formula  space group  system  experiment  functional  remark  result
Ti<sub>3</sub>HfCN  Amm2  -  -  PBEsol  -  density of states within about 0.4 eV of the Fermi energy 0.569 states/eV per atom
ZrCoP<sub>2</sub>  P4/nmm  Hf substitutional on Zr, 25% Hf-doped  -  PBEsol  -  density of states within about 0.4 eV of the Fermi energy 0.628 states/eV per atom
Nb<sub>2</sub>Si<sub>3</sub>C<sub>5</sub>  Cm  neutral C vacancy (site 2 of 3), simulation box of 30 atoms  -  r2SCAN  -  density of states within about 0.4 eV of the Fermi energy 0.380 states/eV per atom
yttrium ruthenate pyrochlore  -  -  ordered moment = 1.36 μB (for Ru, roughly, by neutron scattering)  PBE  -  density of states within about 0.4 eV of the Fermi energy 0.648 states/eV per atom; near-E<sub>F</sub> spin polarization -16.37 %; largest atomic spin magnetic moment 0.301 μB
MoAs (molybdenum monoarsenide)  P6<sub>3</sub>/mmc  neutral N at an interstitial site, simulation box of 32 atoms  -  PBEsol  -  density of states within about 0.4 eV of the Fermi energy 0.462 states/eV per atom
TiH (titanium monohydride)  Fm-3m  neutral H self-interstitial, simulation box of 54 atoms  -  r2SCAN  -  density of states within about 0.4 eV of the Fermi energy 0.707 states/eV per atom
Sn<sub>3</sub>C<sub>2</sub>Ge  P3m1  neutral Cu at an interstitial site, simulation box of 24 atoms  -  PBEsol  -  density of states within about 0.4 eV of the Fermi energy 0.228 states/eV per atom
ZrTe<sub>2</sub> (zirconium ditelluride)  C2/m  -  -  LDA  -  density of states within about 0.4 eV of the Fermi energy 0.355 states/eV per atom
TcLiAgCl<sub>6</sub>  R3  -  -  PBE  doubtful  density of states within about 0.4 eV of the Fermi energy 0.808 states/eV per atom
Y<sub>3</sub>LaSe<sub>4</sub>  Pm-3m  Sr substitutional on La, 12.5% Sr-doped  -  r2SCAN  -  density of states within about 0.4 eV of the Fermi energy 0.506 states/eV per atom
O'3-sodium nickel oxide  C2/m  -  ordered moment = 1 μB (monoclinic Jahn-Teller distorted layered structure, powder, for Ni, neutron diffraction)  r2SCAN  -  density of states within about 0.4 eV of the Fermi energy 0.102 states/eV per atom; near-E<sub>F</sub> spin polarization 99.12 %; largest atomic spin magnetic moment 0.833 μB
MoNbS<sub>4</sub>  P-6m2  N substitutional on S (next to 3 Nb), on 1 of 16 sublattice sites  -  PBE  doubtful: the average over energy may be far from the value at the Fermi level itself, and can even change the other way  density of states within about 0.4 eV of the Fermi energy 0.347 states/eV per atom
CuCo<sub>2</sub>  P-3m1  Ni substitutional on Co, on 1 of 18 sublattice sites  -  PBEsol  -  density of states within about 0.4 eV of the Fermi energy 0.838 states/eV per atom; near-E<sub>F</sub> spin polarization -59.06 %; total magnetization of the cell 28.12 μB; largest atomic spin magnetic moment 1.681 μB
NbV<sub>2</sub>B<sub>3</sub>  P-3m1  -  -  r2SCAN  -  density of states within about 0.4 eV of the Fermi energy 0.242 states/eV per atom
RuLuB<sub>4</sub>  Pbam  C substitutional on B (site 1 of 4), 3.12% C-doped  -  r²SCAN+D3(BJ)-ATM  -  density of states within about 0.4 eV of the Fermi energy 0.194 states/eV per atom
alpha-tungsten carbide  -  N substitutional on C, on 1 of 18 sublattice sites  -  r2SCAN  -  density of states within about 0.4 eV of the Fermi energy 0.108 states/eV per atom